Calculated properties

[r²SCAN] MgZrIrIn (F-43m), [110] axis strained uniaxially by +1.5%: static permittivity = 36.2
[SOGGA] HgZn3S2Se2 (Pm), [100] axis strained uniaxially by +2%: energy relative to the unstrained cell = 2.631 meV/atom, uniaxial stress, positive in tension = 1.992 GPa
[GGA-PBEsol] LiHfPtTl (F-43m): volume = 17.1 Å³/atom
[WC] magnesite (MgCO3) (R-3c): volume = 9.4 Å³/atom; vs experimental value: volume = 9.32 Å³/atom (diffraction)
[MS1] TaPtCu4 (F-43m): volume = 12.5 Å³/atom
[r²SCAN] Ga2Al2AsSb3 (P3m1), +2% isotropic strain within the (11-20) plane: volume = 28.5 Å³/atom
[GGA-PBEsol] MgZrCu4 (F-43m): Poisson's ratio (Hill average) = 0.292, longitudinal speed of sound in a polycrystal = 5.447 km/s, transverse speed of sound in a polycrystal = 2.950 km/s, elastic Debye temperature = 405.8 K
[DFT-LDA] AgInSe2 (R-3m), [1-100] axis strained uniaxially by +0.75%: volume = 21.2 Å³/atom; vs experimental value: unstrained AgInSe2 (I-42d): volume = 27.27 Å³/atom (diffraction)
[GGA-PBEsol] Mn2FeHf3Sb6 (P-31m): volume = 20.9 Å³/atom
[r2SCAN+SOC] Ni5Sn (Cmmm): density of states within about 0.4 eV of the Fermi level = 0.966 states/eV per atom, largest spin moment on one atom = 0.482 μB, largest orbital moment on one atom, in size = 0.033 μB
[r²SCAN] YInSTe (R3m): lattice constant a = 4.216 Å, lattice constant c = 23.94 Å, density = 4.913 g/cm³, mean distance to the nearest neighbour = 2.938 Å
[PBEsol+U] spinel ZnGa2O4, -1.5% axial strain along [111] at fixed cross-section: calculated band gap = 2.82 eV
[HSE] Mg4Sc3Ag (Im-3m): density of states within about 0.4 eV of the Fermi level = 0.584 states/eV per atom
[AM05] Zr2MnRh (P4/mmm): calculated band gap = 0.00 eV
[r2SCAN+D4] AuMg3Zn2 (Amm2) (remark: doubtful: it includes the strain energy of another functional's geometry): energy of formation = -0.24 eV/atom
[r²SCAN] Y2ScPt6Pd3 (C2/m), +1.5% biaxial strain in the (010) plane: longest distance from Y to its first shell of neighbours = 2.934 Å, strain normal to the (010) plane = -1.142 %